{"formula": "Cs1 Rb1 S2", "sg": "Pmc2_1", "xc": "GGA-PBEsol", "static dielectric constant ε0": 8.4}
{"formula": "Na2 O3 Pd1", "sg": "C2/m", "xc": "r2SCAN+D3(BJ)-ATM", "static dielectric constant ε0": 10.1}
{"formula": "SrAg2SiS4", "sg": "I222", "xc": "r²SCAN", "static dielectric constant ε0": 12.3}
{"formula": "Al4 O7 Sr1", "sg": "C2/c", "case": "+2% uniaxial strain along [010], other dimensions held", "xc": "GGA-PBEsol", "static dielectric constant ε0": 8.5}
{"formula": "M-type LuTaO4", "case": "-1% uniaxial strain along [001]", "xc": "GGA-PBEsol", "static dielectric constant ε0": 19.8, "experiment": "unstrained LuTaO4 (M'-type fergusonite, P2/a, P2/c): static permittivity = 16.2 (ceramic, 300 K, infrared reflectivity fit)"}
{"formula": "I3 In1 Na2", "sg": "Immm", "xc": "r²SCAN", "static dielectric constant ε0": 13.2}
{"formula": "B1 Cd1 Li1 O3", "sg": "P-1", "xc": "r²SCAN", "static dielectric constant ε0": 7.5}
{"formula": "N1 Nb1 O2 Sr1", "sg": "P4mm", "xc": "r²SCAN", "static dielectric constant ε0": 23.5}
{"formula": "FrCs2I3Br6", "sg": "C2/m", "xc": "r²SCAN", "static dielectric constant ε0": 8.0}
{"formula": "Ba2 Ge1 Se4", "sg": "Ama2", "case": "-1.6% biaxial strain in the (001) plane", "xc": "r²SCAN", "static dielectric constant ε0": 10.9}
{"formula": "TiSi3C4", "sg": "P3m1", "xc": "GGA-PBEsol", "static dielectric constant ε0": 15.2}
{"formula": "RbBiCl3F", "sg": "Cm", "xc": "r²SCAN", "static dielectric constant ε0": 11.5}